Lattice constant a, by material and method

PrAlGe (I41md): calculated: DFT (PBEsol) 4.188 Å; DFT-LDA 4.155 Å | lab: 4.25 Å (295 K, powder X-ray diffraction); 4.253 Å (diffraction)
RuTlF6 (R-3): calculated: r2SCAN meta-GGA 5.524 Å | lab: 7.6 Å (powder XRD)
Ca3NP (Pm-3m): calculated: DFT (PBE) 4.726 Å; DFT (PBEsol) 4.67 Å | lab: 4.73 Å (diffraction)
trirutile CoSb2O6: calculated: B3LYP 4.71 Å; r2SCAN+U 4.671 Å; DFT-LDA 4.61 Å; PBE0 4.665 Å; DFT (PBEsol) 4.66 Å; DFT (PBE) 4.724 Å; HSE06 hybrid DFT 4.667 Å; r2SCAN+rVV10 4.646 Å | lab: 4.649 Å (powder, neutron diffraction); 4.64 Å (trirutile); 4.65 Å (trirutile)
UPtGa (P-62m): calculated: DFT (PBEsol) 6.898 Å | lab: 7.063 Å (Fe2P type); 7.057 Å (Fe2P type)
SnP2S6 (R3): calculated: r2SCAN meta-GGA 6.068 Å; DFT (PBE) 6.142 Å; DFT (PBEsol) 6.003 Å; r2SCAN+rVV10 6.017 Å; vdW-DF2 6.254 Å; HSE06 hybrid DFT 6.07 Å; PBE0 6.066 Å; DFT-LDA 5.92 Å | lab: 5.999 Å (layered rhombohedral R3, hexagonal setting)
PrOs4P12 (Im-3): calculated: DFT (PBEsol) 8.053 Å | lab: 8.071 Å (filled skutterudite); 8.081 Å (skutterudite)
DyCo4B (P6/mmm): calculated: DFT (PBE) 5.005 Å | lab: 5.02 Å (CeCo4B type, 298 K); 4.991 Å (CeCo4B type, 298 K); 4.987 Å (CeCo4B type, 298 K)
TiPo (P63/mmc): calculated: DFT (PBEsol) 3.723 Å; r2SCAN meta-GGA 3.824 Å | lab: 3.992 Å
Ca4Al6O13 (I-43m): calculated: DFT (PBE) 8.874 Å; DFT (PBEsol) 8.785 Å; HSE06 hybrid DFT 8.798 Å; r2SCAN meta-GGA 8.795 Å | lab: 8.821 Å (powder diffraction); 8.86 Å (sodalite type, single crystal, X-ray diffraction)
Nb3Br8 (R-3m): calculated: r2SCAN meta-GGA 7.132 Å; vdW-DF2 7.341 Å; DFT-LDA 6.953 Å; HSE06 hybrid DFT 7.101 Å; DFT (PBE) 7.161 Å; PBE0 7.1 Å; r2SCAN+D3 7.089 Å; PBE+D3(BJ) 7.054 Å | lab: 7.08 Å (β)
LiAlTe2 (P3m1): calculated: r2SCAN meta-GGA 4.069 Å | lab: 4.481 Å (single crystal, single-crystal X-ray diffraction)
cubic K2SiF6 (Fm-3m): calculated: DFT (PBE) 8.261 Å; r2SCAN meta-GGA 8.017 Å; DFT (PBEsol) 8.072 Å | lab: 8.174 Å (K2PtCl6 type); 8.19 Å (J1_1 (K2PtCl6 type), diffraction); 8.133 Å (299 K, powder X-ray diffractometer); 8.134 Å (298 K, diffraction)
Mn4N (Pm-3m): calculated: DFT (PBEsol) 3.685 Å | lab: 3.865 Å (ε, cubic perovskite type); 3.872 Å (ε, cubic perovskite type, 293 K, X-ray diffraction); 3.85 Å (L'1)
AuCu3-type ScPd3: calculated: DFT (PBE) 4.009 Å; DFT (PBEsol) 3.944 Å | lab: 3.982 Å (diffraction); 3.958 Å (diffraction); 3.969 Å (diffraction)
Na3MoO3F3 (R3): calculated: HSE06 hybrid DFT 5.62 Å; DFT (PBEsol) 5.626 Å; r2SCAN meta-GGA 5.591 Å | lab: 5.631 Å (diffraction)